1. Mg2Cd3AgCu2 in C222: SevenNet-l3i5 (machine-learned potential) GH 11.69 GPa, E_VRH 33.25 GPa, maximum zone-centre vibrational frequency of the computational cell 249.2 1/cm, νH 0.423, longitudinal wave velocity of the polycrystalline aggregate 3.484 km/s, isotropic aggregate VS 1.274 km/s
2. Tl2SeBr6 in I4/m, neutral Tl vacancy, 36-atom cell, from the pure elements: DFT-LDA (remark: doubtful: it includes the strain energy of another functional's geometry) defect formation energy 2.59 eV
3. CuInHf2O6 in R3, neutral In-on-Hf antisite (site 1 of 2), 40-atom cell: r²SCAN+rVV10 largest on-site spin moment 0.226 μ_B
4. TiIrCoSi in F-43m, Mg substitutional on Ti (MgTi), with 25% magnesium: GGA-PBEsol (remark: not the ground state) density of electronic states g(E) within roughly 0.4 eV on either side of the Fermi level 0.470 states/eV per atom, spin polarization ratio near the Fermi energy 20.59 %, M_tot per cell 5.994 μ_B, largest on-site spin moment 1.177 μ_B
5. (11-20)-oriented Sr2CoCuP2 surface in P-6m2, 7.8 Å thin film: HSE12s largest on-site spin moment 1.965 μ_B
6. MnPdNiGa in I-4m2: PBEsol+DMFT largest screened d-shell local moment in the paramagnetic phase 3.686 μ_B, highest instantaneous on-site magnetic moment of the d electrons 3.811 μ_B
7. Ir2Rh3 in P-1, neutral Rh vacancy (VRh) (site 1 of 3), calculated in a cell of 30 atoms: r2SCAN meta-GGA density of electronic states g(E) within roughly 0.4 eV on either side of the Fermi level 1.119 states/eV per atom
8. (110)-oriented CsKSiH6 surface in F-43m, 8.6 Å thin film: HISS+SOC computed Eg (direct) 3.595 eV
9. (010)-oriented Fe2CoNi3 surface in Cmmm, 20.9 Å thin film: HSE06 hybrid DFT magnetic moment 1.76 Bohr magnetons per atom
10. La2Rh4AgAs3 in C222, Pt substitutional on Rh (PtRh) (site 2 of 3), 1 of 12 replaced: r2SCAN meta-GGA density of electronic states g(E) within roughly 0.4 eV on either side of the Fermi level 0.547 states/eV per atom
11. RhBr3 in C2/m, sheet, 3 layers: HISS IP 7.68 eV
12. MoIr3 in P63/mmc, Cu substituting for Ir, 1 in 18: SevenNet-0 (machine-learned potential) substitution energy E_sub 0.79 eV
13. Cs2MgBrCl3 in Immm: HSE06+BSE binding energy of the first direct exciton 0.888 eV, spectral position of the lowest-energy bright exciton 5.006 eV, real part of the complex refractive index at 589 nm with excitonic effects 1.818
14. A15 Mo3Pt in Pm-3n, Ti substituting for Mo, 1 in 24: r2SCAN meta-GGA density of electronic states g(E) within roughly 0.4 eV on either side of the Fermi level 0.951 states/eV per atom
15. (11-20)-oriented KBiTe2 surface in R-3m, 9.0 Å thin film: r2SCAN meta-GGA CBM depth below vacuum 3.08 eV
16. ordered InTe0.5Se0.5 in Cm: r²SCAN+D3(BJ) (remark: doubtful: it relaxed to a cell whose proportions differ from the given one's by over 8%) mean atomic volume 30.0 Å3/atom
17. TaNbVC2 in R3m, Si substitutional on C (Si_C) (next to 3 Ta and 3 V), 1 of 14 replaced: r2SCAN meta-GGA density of electronic states g(E) within roughly 0.4 eV on either side of the Fermi level 0.407 states/eV per atom
18. Cd4ZnSe4Te in Cm, neutral Se vacancy (site 2 of 4), 30-atom cell: HSE06 hybrid DFT computed widest DOS gap near the Fermi level EF 1.812 eV, computed energy gap between occupied and unoccupied states 1.812 eV
19. PtAu3, (110) film, ≈8-Å-thick layer, film plane {100} in the underlying cubic frame, outermost Au exchanged for Ag: HSE06 hybrid DFT work function 4.42 eV
20. orthorhombic black P, substitutional Bi (BiP), 1 of 24 replaced: HSE06+D3(BJ) computed widest DOS gap near the Fermi level EF 0.499 eV, computed energy gap between occupied and unoccupied states 0.499 eV [expt.: undoped P (black phosphorus (orthorhombic), Cmce): band gap 0.33 eV (4.4 K, scanning tunneling spectroscopy)]
21. GeSc2Te4 in I-4m2: PET-OMat-S (machine-learned potential) mean atomic volume 29.5 Å3/atom
22. CaZnAs in C2/m: HSE12s computed energy band gap 0.79 eV
23. HfTa2Ge2 in P4/mbm: vdW-DF3-opt2 density of electronic states g(E) within roughly 0.2 eV on either side of the Fermi level 0.263 states/eV per atom
24. Sr2Au3Al6 in P-62m: GGA-PBEsol single-crystal elastic constant C33 95.33 GPa, single-crystal elastic constant C44 34.81 GPa, νH 0.333, longitudinal wave velocity of the polycrystalline aggregate 4.082 km/s, isotropic aggregate VS 2.043 km/s, elastic Debye temperature θD 247.4 K